orthorhombic ordered GeS0.5Se0.5 in Pmn21 by WC => calculated widest gap near the Fermi level 0.740 eV, calculated gap between filled and empty levels 0.740 eV; vs experimental value: GeS0.5Se0.5 (alloy, Pnma): band gap 1.38 eV (polarised absorption and photoreflectance)